orthorhombic RuW<sub>3</sub>Ni<sub>2</sub>Co<sub>2</sub>Al<sub>8</sub> [Fmmm, orthorhombic] / BEEF-vdW / enthalpy of formation -0.31 eV/atom
cubic CaLu<sub>2</sub>O<sub>4</sub> [Fd-3m, cubic] / SevenNet-0 (machine-learned potential) / bulk modulus B<sub>0</sub> 118 GPa
rhombohedral Mn<sub>4</sub>GaSi<sub>3</sub> [R3, rhombohedral] / r²SCAN / volume per atom 12.4 Å3/atom
SrMgAg2Ga2 [P-3m1] / r²SCAN / density of states within about 0.2 eV of the Fermi energy 0.376 states/eV per atom
tetragonal GdNiO<sub>2</sub> [P4/mmm, tetragonal] / GGA-PBEsol / volume per atom 11.5 Å3/atom
monoclinic FeGaI<sub>6</sub> [Cm, monoclinic], 2 GPa / rev-vdW-DF2 / magnetic moment 0.62 μB per atom
orthorhombic Cd<sub>4</sub>SSe<sub>3</sub> [Pmm2, orthorhombic] / r²SCAN / volume per atom 27.9 Å3/atom
orthorhombic Fe<sub>14</sub>CoCd [Cmmm, orthorhombic], biaxially strained by +1.2% in the (001) plane / PET-OMat-S (machine-learned potential) / total energy per atom referenced to zero strain 2.954 meV per atom / direction-averaged in-plane stress σ<sub>ip</sub> (positive for tension) 3.193 GPa
cubic MnPtCoGe [F-43m, cubic] / r²SCAN / density of states within about 0.2 eV of the Fermi energy 0.203 states/eV per atom / average Fermi velocity 7.731 10⁵ m/s / spin polarization around the Fermi energy 96.65 % / maximum spin magnetic moment on a single atom 3.929 μB
tetragonal Ba<sub>5</sub>Sb<sub>2</sub>OS [P4/mmm, tetragonal] / GGA-PBEsol / Debye temperature from elastic wave velocities 209.3 K
double perovskite Ba<sub>2</sub>MgMoO<sub>6</sub> / r²SCAN / strong-absorption onset (α = 10 μm⁻¹) 3.123 eV / spectral reflectance at 589 nm 18.36 % / RI at 589 nm 2.499 / 589 nm extinction coefficient 0.000 / RI at 193 nm 2.011 / 193 nm extinction coefficient 0.054
CH3Br [P21/c] / TASK (remark: doubtful) / hole conductivity effective mass (directional harmonic mean) 3.538 m_e
tetragonal NiPt<sub>5</sub>Cu<sub>4</sub> [P4/mmm, tetragonal] / GGA-PBEsol / C<sub>13</sub> 200.5 GPa / C<sub>33</sub> 258.6 GPa / C<sub>44</sub> 104.5 GPa / maximum spin magnetic moment on a single atom 0.832 μB / Voigt-Reuss-Hill Poisson ratio ν<sub>VRH</sub> 0.351 / speed of sound (longitudinal, polycrystalline) 4.532 km/s
Ga2In5As2Sb5 [R3m] / GGA-PBEsol / volume per atom 31.1 Å3/atom
monoclinic C<sub>18</sub>H<sub>12</sub> [C2/c, monoclinic] / HISS / computed E<sub>g</sub> 3.43 eV; vs experiment: optical gap 3.3 eV (20 K, transmission EELS)
monoclinic Cu<sub>4</sub>In<sub>3</sub>Bi [C2/c, monoclinic] / r²SCAN (remark: doubtful) / E − E(Pmm2 ordering) -3.140 meV per atom
hexagonal Cu<sub>2</sub>InGaO<sub>4</sub> [P-6m2, hexagonal] / GGA-PBEsol / electron band mass 0.51 m_e
orthorhombic Ag<sub>2</sub>InBi<sub>3</sub> [Amm2, orthorhombic], biaxially strained by +1% in the (001) plane / r²SCAN+rVV10 / density of states within about 0.2 eV of the Fermi energy 0.398 states/eV per atom
L21 GdAg<sub>2</sub>In / GGA-PBEsol / magnetic moment 1.78 μB per atom
MnFe2PdCo2 [P4mm] / r²SCAN / C<sub>13</sub> 141.4 GPa / C<sub>33</sub> 233.2 GPa / C<sub>44</sub> 122.7 GPa / maximum spin magnetic moment on a single atom 3.860 μB / Voigt-Reuss-Hill Poisson ratio ν<sub>VRH</sub> 0.289 / speed of sound (longitudinal, polycrystalline) 5.745 km/s
orthorhombic Cd<sub>5</sub>S<sub>3</sub>Te<sub>2</sub> [Imm2, orthorhombic], biaxially strained by +1.5% in the (010) plane / r²SCAN / direction-averaged in-plane stress σ<sub>ip</sub> (positive for tension) 1.177 GPa
YbPt [Pm-3m] / AM05 (remark: doubtful: the average over energy may be far from the value at the Fermi level itself, and can even change the other way) / density of states within about 0.2 eV of the Fermi energy 9.661 states/eV per atom
Fe2Ni7 [P-62m] / EAM (force field) (remark: without LO-TO splitting) / highest Γ-point phonon frequency 398 cm⁻¹
triclinic Al<sub>4</sub>B<sub>2</sub>N<sub>2</sub>As<sub>3</sub>P [P1, triclinic] / PET-OMAD-S (machine-learned potential) / volume per atom 14.8 Å3/atom
rhombohedral MgLa<sub>2</sub>CoO<sub>6</sub> [R-3, rhombohedral], uniaxial [0001] strain of +1.6% / optB86b-vdW / density of states within about 0.2 eV of the Fermi energy 0.567 states/eV per atom / spin polarization around the Fermi energy -99.80 % / maximum spin magnetic moment on a single atom 0.735 μB
trigonal TiCrMo<sub>2</sub>C<sub>2</sub>N<sub>2</sub> [P-3m1, trigonal] / GGA-PBEsol / enthalpy of formation -0.50 eV/atom
hexagonal ZrScB<sub>4</sub> [P6/mmm, hexagonal] / HSE06 / computed E<sub>g</sub> 0.00 eV
Ti2MnCdC [I4/mmm], on the lattice of Sc2MnCdC / PBEsol+SOC / magnetic moment 0.00 μB per atom
rhombohedral YGaO<sub>3</sub> [R3c, rhombohedral] / HSEsol / electron band mass 0.44 m_e
Ta2IrAl3 [P63/mmc] / HSE12s / computed E<sub>g</sub> 0.00 eV
orthorhombic BiScO<sub>3</sub> [Pcca, orthorhombic] / SevenNet-l3i5 (machine-learned potential) / volume per atom 15.5 Å3/atom; vs experiment: BiScO3 (C2): volume 13.73 Å³/atom (diffraction)
trigonal In<sub>3</sub>Ga<sub>3</sub>P<sub>2</sub>As<sub>4</sub> [P3m1, trigonal], biaxially strained by +2.4% in the (11-20) plane / N12-SX / computed E<sub>g</sub> 0.52 eV